First-principles data

| crystal | space group | case | experiment | method | calculated electronic band gap [eV] |
|---|---|---|---|---|---|
| wurtzite gallium nitride | P6_3mc | +4.5% shear strain between [1-100] and [0001] | unstrained GaN (wurtzite, P63mc): band gap = 3.4 eV (at Γ) | DFT (LDA) | 1.96 |
| CoAg3 | Cmmm | - | - | revPBE | 0.00 |
| Si5Ge2CSn2 | Imm2 | at 6 GPa | - | DFT-PBEsol | 0.00 |
| zincite (zinc oxide) | - | - | band gap = 3.2 eV (300 K) | revPBE | 0.89 |
| WHfSi2O8 | Imm2 | +2% biaxial strain in the (001) plane, other dimensions held | - | DFT-r2SCAN | 0.55 |
| Pb2Si3C3Sn2 | R3m | on the lattice of Ge2Si3C3Sn2 | - | DFT-PBEsol | 0.00 |
| TaVMo2Se8 | P-6m2 | - | - | DFT-r2SCAN | 0.00 |
| HfTiS4 | Pc | - | - | DFT-HSE06 | 1.34 |
| AgAlTe2 | I-42d | +3% uniaxial strain along [100], other dimensions held | unstrained AgAlTe2 (chalcopyrite, I-42d): band gap = 2.2 eV | rev-vdW-DF2 | 1.10 |
| SnSiO4 | Cmmm | - | - | r2SCAN+rVV10 | 2.90 |
| Ge3C | P3m1 | +4.5% shear strain between [1-100] and [0001] | - | DFT-PBE | 0.00 |
| α-calcium fluoride | - | - | band gap = 11.8 eV | GW (G₀W₀@PBE) | 10.34 |
| GaVS2Se2 | P-4m2 | -3% biaxial strain in the (001) plane | - | PBE+D3(BJ) | 0.00 |
| GaBCO | - | sheet | - | DFT-PBE | 1.43 |
| AlBN2 | R3m | -2% biaxial strain in the (0001) plane | - | DFT-PBEsol | 2.81 |
| cubic lanthanum aluminate | Pm-3m | at 9 GPa | LaAlO3 (perovskite) at ambient pressure: band gap = 5.6 eV (d-state bandgap) | DFT-HSE06 | 5.04 |
| InGaP2 | P3m1 | - | InGaP2 (phase not stated): band gap = 1.8 eV | GW (G₀W₀@PBE) | 1.39 |
| Ti2GeSi | P4/mmm | at 8 GPa | - | DFT-PBEsol | 0.00 |
| hexagonal Pd2Ge | P-62m | +3% biaxial strain in the (10-10) plane | - | WC | 0.00 |
| InGaBi2 | R3m | on the lattice of InGaSb2 | - | optB86b-vdW | 0.00 |
| Zr2GeSiO8 | Cmmm | - | - | PBE0@PBE | 3.94 |
| LuRu3C | Pm-3m | - | - | DFT-r2SCAN | 0.00 |
| h-boron nitride | P6_3/mmc | - | band gap = 6.4 eV (hexagonal, approximate) | GW (G₀W₀@PBE) | 5.09 |
| ScY2AlN4 | P-42m | - | - | revTPSS | 0.81 |
| cubic perovskite potassium tin iodide | - | on the lattice of RbSnI3 | - | WC | 0.20 |
| BiCuSeO | P4/nmm | at 7.5 GPa | BiCuSeO (tetragonal ZrSiCuAs-type, P4/nmm) at ambient pressure: band gap = 0.84 eV (powder, UV-Vis-NIR diffuse reflectance) | DFT-HSE06 | 1.30 |
| ZrO2 | P42/nmc | - | band gap = 5.8 eV (tetragonal) | r2SCAN+SOC | 4.60 |
| SiGe | Pmma | +1.8% shear strain between [010] and [100] | Si0.5Ge0.5 (alloy, amorphous): optical gap = 1.43 eV (film, hydrogenated a-Si,Ge:H, about 50 at.% Ge, magnetron sputtered, Tauc plot) | PW91 | 0.21 |
| Hf2Se3Te | P3m1 | on the lattice of Pt2Se3Te | - | PBE+D3(BJ) | 0.00 |
| lanthanum niobate (LaNbO4) | P-4m2 | - | LaNbO4 (C2/c): optical gap = 4.35 eV (from a fit that allows for excitons, at an unstated temperature, by diffuse reflectance, on a powder) | B3LYP | 3.04 |
| Pt2GeSi | Pmn2_1 | +2% biaxial strain in the (010) plane, other dimensions held | - | PW91 | 0.00 |
| scandium aluminate (ScAlO3) | P4/mbm | - | - | DFT-HSE06 | 3.81 |